Computed values

Calculations on HgSiSb2 in R3m (P = 1.5 GPa) with LDA yield an atomic volume of 29.2 Å^3/atom. Calculations on ordered AuAl1.25Ga0.75 in P-43m with MACE-MPA-0 (machine-learned potential) yield an atomic volume of 18.9 Å^3/atom. With PBE, we obtain for EuNi2As2 in I4/mmm an atomic volume of 17.1 Å^3/atom. Calculations on Ag3NbSe4 in Imm2 with PBEsol yield an atomic volume of 25.0 Å^3/atom. Calculations on ordered Nb0.5Ta0.5C in P4/mmm with SevenNet-l3i5 (machine-learned potential) yield an atomic volume of 11.3 Å^3/atom. Calculations on ZrWC2 in P-6m2 (under biaxial strain of +1% in the (0001) plane) with PBE yield an atomic volume of 11.9 Å^3/atom. Calculations on CoPd in Pm-3m with MEAM (force field) yield an atomic volume of 13.2 Å^3/atom. Calculations on RbPbI2Br in Pmmm with r²SCAN yield an atomic volume of 45.1 Å^3/atom. With EAM (force field), we obtain for Co2AgPd in P-6m2 an atomic volume of 13.7 Å^3/atom. With PBEsol, we obtain for ordered W0.25Mo0.75N in C2/m (ε_[010] = +1.5%, uniaxial) an atomic volume of 9.9 Å^3/atom. As measured, HfB2 (P6/mmm) has a volume of 9.90 Å³/atom (diffraction). With PBE, we obtain for AlB2-type HfB2 in P6/mmm an atomic volume of 10.0 Å^3/atom. With PBEsol, we obtain for NbTi2TaC4 in Pmmm (P = 16 GPa) an atomic volume of 10.2 Å^3/atom. Calculations on D022 TiAl3 in I4/mmm (-1.5% biaxial strain in the (001) plane) with PBEsol yield an atomic volume of 15.2 Å^3/atom. As measured, unstrained AuSn4 (Aea2) has a volume of 24.84 Å³/atom (diffraction). Calculations on η-AuSn4 in Ccce (under biaxial strain of -2.4% in the (100) plane) with PET-MAD-S 1.6 (machine-learned potential) yield an atomic volume of 25.0 Å^3/atom. With PBE+D3(BJ), we obtain for MoSSe in P3m1 (under biaxial strain of -1.5% in the (0001) plane) an atomic volume of 18.0 Å^3/atom. When LiCl (Fm-3m) is measured, the volume is 17.00 Å³/atom (diffraction). Calculations on lithium chloride in I4/mmm with optB88-vdW yield an atomic volume of 19.9 Å^3/atom.